HSE06 predicts that PbCdI4 (P2/m) has a calculated band gap of 2.9 eV.

PBE predicts that an ultrathin sheet of Hf2ZrS6 (C2/m) (2-layer) has a calculated band gap of 1.1 eV.

LDA predicts that the (11-20) surface plane of ZnSnN2 (P-6m2) (t_film = 7.3 Å) has a calculated band gap of 0.0 eV.

HSEsol gives ordered Si0.5Ge2.5N4 (I-4) a calculated band gap of 3.7 eV.

PBEsol predicts that Cu2ZnHfSe4 (C2) has a calculated band gap of 1.0 eV.

LDA predicts that the (110) surface plane of rock-salt CaSe (Fm-3m) (t_film = 8.4 Å) has a calculated band gap of 1.9 eV. When bulk CaSe (NaCl structure, Fm-3m) is measured, the band gap is 3.85 eV (2 K, indirect, X-Gamma).

RPBE gives anatase (TiO2) a calculated band gap of 2.2 eV. As measured, it has a band gap of 3.17 eV (powder, 295 K, diffuse reflectance).

r²SCAN predicts that the (010) surface plane of TiMoGe2 (P-6m2) (t_film = 4.5 Å) has a calculated band gap of 0.0 eV.

WC predicts that the (001) surface plane of AuIn2Sn2 (C2/m) (t_film = 19.1 Å) has a calculated band gap of 0.0 eV.

HSE06@PBE gives a (010)-oriented film of LaYO3 (ca. 8 Å thick, in the ordered crystal's own setting) a calculated band gap of 4.3 eV.

AM05 gives ordered Ge0.5Si0.5O2 (P-421m) a calculated band gap of 2.7 eV.

rVV10 gives the (100) surface plane of Cu2Sb-type MnAlGe (P4/nmm) (t_film = 9.6 Å) a calculated band gap of 0.0 eV. In the lab, bulk MnAlGe (P4/nmm) shows a band gap of 0 eV (metallic, no gap).